Calculated properties

| Crystal | Symmetry | System | observed | Functional | Result |
|---|---|---|---|---|---|
| TiTa2C3 | P-3m1 | - | - | rev-vdW-DF2 | DOS near EF (about ±0.2 eV) 0.313 states/eV per atom |
| ScAlN2 | P4/mmm | +2.4% uniaxial strain along [110] | - | B3LYP | calculated lowest direct bandgap 2.300 eV |
| MgZnSSe | Pmm2, No. 25 | +1.6% biaxial strain in the (010) plane | - | PW91 | average electron effective mass 0.17 mₑ |
| cubic lutetium dihydride | - | at 2 GPa | LuH2 (Fm-3m) at ambient pressure: volume 10.62 Å³/atom (diffraction) | PBE | average volume per atom 10 Å³/atom |
| B4As3N | P-43m, No. 215 | - | - | PET-MAD-S 1.6 (machine-learned potential) | direction-averaged lattice contribution to the thermal conductivity at 300 K 72.49 W/mK; average lattice thermal conductivity of the isotopically pure crystal at 300 K 73.86 W/mK |
| InBNP | P3m1 | - | - | HSE06 | calculated bandgap 0.7 eV |
| zinc-blende ZnS | F-43m | +1% biaxial strain in the (001) plane | unstrained ZnS (zincblende, F-43m): band gap 3.54 eV (300 K, direct) | PBEsol+D3 | calculated bandgap 2.3 eV |
| LaCuSb2 (lanthanum copper antimonide) | P4/nmm, No. 129 | - | - | PBE | average volume per atom 25 Å³/atom |